DFT results

With r2SCAN meta-GGA, we obtain for anticotunnite Li₂O (+1.2% biaxial strain in the (001) plane) a softest optical mode frequency at q = 0 (negative if unstable) of 159.3 cm-1, an ε∞ (isotropic average) of 2.871 and a direction-averaged n(0) of 1.694. In experiments on unstrained Li2O (Fm-3m), the electronic permittivity is 2.68 (infrared reflectivity). In experiments on unstrained Li2O (antifluorite (C1), Fm-3m), the refractive index is 1.644 (at 589 nm).
Calculations on orthorhombic BeZn₃Se₂Te₂ (#25) (at 3 GPa) with DFT (PBEsol) yield a softest optical mode frequency at q = 0 (negative if unstable) of 44.00 cm-1, an ε∞ (isotropic average) of 7.921 and a direction-averaged n(0) of 2.814.
Calculations on tetragonal Zr₂WSi₂ (#127) with PET-OMat-S (machine-learned potential) yield a softest optical mode frequency at q = 0 (negative if unstable) of 104.5 cm-1.
Calculations on monoclinic W₂NbC₂Si (#8) with DFT (PBEsol) yield a softest optical mode frequency at q = 0 (negative if unstable) of 134.9 cm-1.
With PET-OMat-S+D3(BJ) (machine-learned potential), we obtain for rhombohedral Cd₂Zn₃S₂Te₃ (#160) (+2.4% biaxial strain in the (0001) plane) a softest optical mode frequency at q = 0 (negative if unstable) of 24.20 cm-1.
With MACE-MPA-0 (machine-learned potential), we obtain for Sc4RhPd3 (P4/mmm) a softest optical mode frequency at q = 0 (negative if unstable) of 58.22 cm-1.
Calculations on trigonal MgCd₂S₃ (#164) (+3% biaxial strain in the (0001) plane) with DFT (PBEsol) yield a softest optical mode frequency at q = 0 (negative if unstable) of 75.12 cm-1, an ε∞ (isotropic average) of 7.982 and a direction-averaged n(0) of 2.825.
With DFT (PBEsol), we obtain for cubic Ti₃Pt (#223) (+1% biaxial strain in the (111) plane) a softest optical mode frequency at q = 0 (negative if unstable) of 115.0 cm-1.